Computed values

Ba2O6TaYb (I4/m, no. 87)
functional: DFT (r2SCAN)
volume: 15 Å3/atom
measured: Ba2O6TaYb (Fm-3m): volume 14.77 Å³/atom (diffraction)

Ba2Ag8Se7 (Pmn21)
functional: DFT (r2SCAN)
hole mass parallel to the c-axis: 0.53 m_e
mh* along b: 0.99 m_e
hole effective mass along the a axis: 6.0 m_e

Mn2Se4V (C2/m, no. 12)
functional: DFT (r2SCAN)
calculated E_gap: 0.0 eV

CsCl-type ClRb
functional: r2SCAN+rVV10
Rb 4p PDOS per atom integrated over occupied states: 6.0
Rb 4p-band center vs. VBM (occupied states): -8.75 eV
Cl 3p PDOS per atom integrated over occupied states: 5.8
Cl 3p-band center vs. VBM (occupied states): -0.66 eV

CSbSiY4 (Cmcm, no. 63)
functional: DFT (r2SCAN)
Y 4d contribution to N(EF) in states per eV per Y atom: 0.84
Si 3p contribution to N(EF) in states per eV per Si atom: 0.10
C 2p contribution to N(EF) in states per eV per C atom: 0.081
Sb 5s contribution to N(EF) in states per eV per Sb atom: 0.008
Sb 5p contribution to N(EF) in states per eV per Sb atom: 0.053

CaHf2Ir3 (P4/mmm, no. 123)
functional: DFT (r2SCAN)
nearest-neighbour bond length d(Hf–Ir): 2.70 Å
nearest-neighbour bond length d(Ca–Ir): 3.12 Å

Y2ScInC (P4/mmm)
functional: DFT (r2SCAN)
ΔHf: -0.7 eV per atom

F8Gd2Ra (C2/m, no. 12)
functional: DFT (r2SCAN)
net magnetic moment μ: 1.3 Bohr magnetons per atom